Calculated properties

Task: estimate the GGA-PBEsol result for VPdPt2 (space group P4/mmm).
Answer: volume 14.4 Å³ per atom

Task: estimate the r²SCAN result for CdZn2BeTe4 (space group Pm).
Answer: volume 28.5 Å³ per atom

Task: estimate the r2SCAN+SOC result for Ru3WSi4 (space group R3).
Answer: volume 13.3 Å³ per atom

In experiments on unstrained GaP (F-43m), the volume is 20.24 Å³/atom (diffraction).
Q: What does GGA-PBEsol give for wurtzite GaP (space group P63mc) (+3% biaxial strain in the (11-20) plane)?
A: The volume is 21.0 Å³ per atom.

Task: estimate the LDA result for La3Te2S (space group P-3m1).
Answer: volume 29.1 Å³ per atom

Task: estimate the GGA-PBEsol result for YLiSTe (space group P3m1).
Answer: volume 25.8 Å³ per atom

Task: estimate the OFR2 result for Ag2Cu3Ni (space group P-3m1).
Answer: volume 13.1 Å³ per atom

Task: estimate the r²SCAN result for CuSrP (space group P63/mmc).
Answer: volume 20.7 Å³ per atom

In the lab, MgAl2O4 (Fd-3m) shows a volume of 9.45 Å³/atom (diffraction).
Q: What does GGA-PBEsol give for MgAl2O4 (magnesium aluminum oxide) (space group R3m)?
A: The volume is 9.5 Å³ per atom.

Task: estimate the MACE-MPA-0 (machine-learned potential) result for Nb4CuIn (space group I422).
Answer: volume 18.0 Å³ per atom

Task: estimate the HSE result for PtCo2Fe (space group P4/mmm).
Answer: volume 13.3 Å³ per atom

Q: What does PET-OMAD-S (machine-learned potential) give for ordered In0.5Ga0.5BN2 (space group I-42m)?
A: The volume is 9.1 Å³ per atom.